HSE12s predicts that GeC in R3̄m ((0001) biaxial strain, ε = -1.5%) has a calculated band gap of 0.91 eV.
Experimentally, unstrained SnS (Pnma) has a band gap of 1.01 eV (powder, diffuse reflectance spectroscopy). HSEsol gives alpha-SnS ((100) biaxial strain, ε_∥ = +2%, ε_⊥ = 0) a calculated band gap of 1.66 eV.